Computed values

SrV10O15 (space group Cmce, #64), +3% [010] uniaxial strain by optB88-vdW → net magnetization 0.23 μ_B/atom
Sc4Co2PdZn (space group R-3m, #166), ferromagnetic (0001) sheets with alternating magnetization by vdW-DF2 → electronic DOS in a window of about ±0.4 eV centered on the Fermi energy 0.706 states/eV per atom, largest atomic spin magnetic moment 0.000 Bohr magnetons
Sn2Ge3C (space group P3m1) by r2SCAN+SOC → formation enthalpy 0.41 eV atom⁻¹
Sb2Se2Te (space group R-3m, #166), 0.5 GPa by HSE06+D3 → relative volume variation -1.760 %
IrCo6Ti5 (space group Cmmm, #65) by HSE12 → theoretical energy gap 0.00 eV
Ir3CuAl4 (space group Pmmm, #47) by DFT (r2SCAN) → formation enthalpy -0.85 eV atom⁻¹
CoRu5Sn6 (space group C2/m, #12), biaxially strained by +1.2% in the (001) plane by DFT (r2SCAN) (remark: doubtful) → volume per atom 19.7 Å^3/atom
TaIrNi2 (space group P4/mmm, #123) by AM05 → formation enthalpy -0.47 eV atom⁻¹
FeCoPI, free-standing 2D crystal, strained +2% along both in-plane axes by DFT (r2SCAN) (remark: doubtful) → energy relative to the unstrained structure 8.574 meV/atom, mean in-plane 2D stress (positive = tensile) 1.931 N/m
Fe2CrCSn (space group P4/mmm, #123), biaxially strained by -1% in the (001) plane by rVV10 (remark: doubtful) → volume per atom 11.9 Å^3/atom
Ag3Pd5 (space group C2/m, #12), C2/m chemical order, 54% hetero-pairs by DFT (r2SCAN) → volume per atom 15.7 Å^3/atom
NiN4H6O4 (space group C2/m, #12) by HSE06+BSE → median photon energy of the optical transitions 7.862 eV
ordered CdS0.75Te0.25 (space group Pm, #6) by DFT (PBEsol) → polycrystalline shear wave velocity 1.739 km s⁻¹, θD from elastic constants 194.9 K
RuZn (space group Pm-3m, #221) by vdW-DF-cx+SOC (remark: doubtful) → net magnetization 0.30 μ_B/atom
LiNbO2 (space group P63/mmc, #194), -3% [1-100] uniaxial strain by hybrid DFT (HSE06) → mean lateral strain ε_lat 0.612 %
PtAg3 (space group Pm-3m, #221) by AM05 → electronic DOS in a window of about ±0.2 eV centered on the Fermi energy 0.288 states/eV per atom, average Fermi velocity 8.421 10⁵ m/s
Li6PO5Br (space group F-43m, #216), biaxially strained by +1.5% in the (001) plane by DFT (r2SCAN) → energy relative to the unstrained structure 1.450 meV/atom, mean in-plane stress σ∥ (positive = tensile) 1.731 GPa
BeMg2Se2Te (space group P3m1, #156) by DFT (PBEsol) → electron band mass 0.19 m0
C10H4F2O2S (space group Pnma), at 3 GPa by DFT-LDA → electron band mass 2.09 m0
Ni3S2 (space group Cmcm, #63) by MACE-MPA-0 (machine-learned potential) → volume per atom 12.2 Å^3/atom; vs experiment: Ni3S2 (R32): volume 13.50 Å³/atom (diffraction)
Ru2MoCrN4 (space group P-6m2, #187) by SevenNet-l3i5 (machine-learned potential) → lowest zone-center optical phonon frequency (negative if imaginary) -67.23 cm^-1
ordered CdSe0.5Te0.5 (space group P-4m2, #115), +1% [100] uniaxial strain by Stillinger-Weber (force field) (remark: without LO-TO splitting) → highest-frequency Γ mode without LO–TO splitting 241 cm^-1
Zr3Nb5Si8 (space group Pm, #6) by DFT (r2SCAN) → electronic DOS in a window of about ±0.4 eV centered on the Fermi energy 0.461 states/eV per atom
CoPt3 (space group Pm-3m, #221) by DFT (PBEsol) → net magnetization 0.71 μ_B/atom; vs experiment: saturation moment per atom 0.7 μB